Crystal	Symmetry	System	Functional	Remark	Result	observed
Cd4MgSe5	R3m	-	HISS	-	elastic-constant Debye temperature TD 204.6 K	-
Heusler Co2GaHf	-	uniaxial strain ε = -3% along [111]	r²SCAN+SOC	-	electronic density of states near the Fermi level (within about 0.2 eV) 0.329 states/eV per atom; maximum site-projected spin moment 0.742 μ_B; magnitude of the largest atomic orbital magnetic moment 0.020 μ_B	-
CuInMgSn	P3m1	-	PET-MAD-S 1.6 (machine-learned potential)	-	enthalpy of formation -0.05 eV atom⁻¹	-
TiMo3	Cmcm	-	PET-OMat-S (machine-learned potential)	-	enthalpy of formation -0.10 eV atom⁻¹	-
Ta2NbIn	P4/mmm	on the lattice of Zr2NbIn	HSE06 hybrid DFT	-	electronic density of states near the Fermi level (within about 0.2 eV) 0.464 states/eV per atom	-
CsK2TlCl4	P2/m	-	HSE06 hybrid DFT	-	enthalpy of formation -1.82 eV atom⁻¹	-
GaGe2Ni9	P-3m1	-	DFT (PBEsol)	-	enthalpy of formation -0.34 eV atom⁻¹	-
CaO	-	(110) biaxial strain, ε = +2%	rigid-ion Morse (force field)	-	lowest optical phonon frequency at Γ (imaginary shown as negative) 326.5 1/cm	-
As2In3P	P3m1	constrained to the In3PSb2 lattice	r2SCAN meta-GGA	-	calculated electronic band gap 0.00 eV	unstrained As2In3P (alloy, F-43m): band gap = 0.7 eV (0 K, transmission edge and photoluminescence)
InNi2PdSb	P3m1	-	HSE06 hybrid DFT	-	bulk modulus B 133 GPa	-
CoGa	P2_13	-	DFT (PBEsol)	-	V/N 11.9 A^3/atom	CoGa (Pm-3m): volume = 11.92 Å³/atom (diffraction)
Ga2InSn	P4/mmm	-	OFR2	doubtful	average band velocity magnitude at EF 11.15 10⁵ m/s	-
Al3Ni2W	P4/mmm	-	DFT (PBEsol)	-	electronic density of states near the Fermi level (within about 0.2 eV) 0.384 states/eV per atom; G_Hill 86.17 GPa; VRH-averaged elastic modulus E 224.1 GPa; elastic tensor component C11 329.9 GPa; elastic tensor component C12 100.8 GPa; elastic tensor component C13 149.1 GPa	-
Be2Ta	P6/mmm	constrained to the Be2Zr lattice	DFT-LDA	-	calculated electronic band gap 0.00 eV	-
GaB2N2P	I-4m2	-	DFT (PBEsol)	-	hole eff. mass (directional harmonic avg.) 0.331 m0; G_Hill 163.8 GPa; VRH-averaged elastic modulus E 391.4 GPa; elastic tensor component C11 447.6 GPa; elastic tensor component C12 38.34 GPa	-
AlTaZn6	P4/mmm	-	HSE06 hybrid DFT	-	V/N 15.2 A^3/atom	-
Al2MgSe4	I-42m	under biaxial strain of +3% in the (001) plane, other dimensions fixed	r²SCAN+D3(BJ)	-	lowest optical phonon frequency at Γ (imaginary shown as negative) 96.26 1/cm; ⟨ε∞⟩ 4.909; mean long-wavelength refractive index 2.216; birefringence (ne − no) -0.089	-
Nb6PtAu	Pm-3	-	PET-OMAD-S (machine-learned potential)	-	bulk modulus B 188 GPa	-
Sn3SiGe4	Pmm2	at 3 GPa	DFT (PBEsol)	-	V/N 25.4 A^3/atom	-
NiCuIn4	P4/mmm	-	DFT (PBEsol)	-	c-axis resistivity–mean free path product 10.64 10⁻¹⁶ Ω m²	-
AlY2Zn	Imm2	-	PET-OMAD-S (machine-learned potential)	-	V/N 22.3 A^3/atom	-
CHfN3V3	I4mm	constrained to the Ti3HfCN3 lattice	HSE06 hybrid DFT	-	electronic density of states near the Fermi level (within about 0.2 eV) 0.155 states/eV per atom; electron spin polarization in an energy window around EF -30.44 %; maximum site-projected spin moment 1.542 μ_B	-
Cs3HO4Se	P-43m	-	DFT-LDA	-	enthalpy of formation -1.14 eV atom⁻¹	-
HgMgS2	P3m1	-	RPA@r²SCAN	-	structural energy difference relative to the P-4m2 form -1.14 meV atom⁻¹	-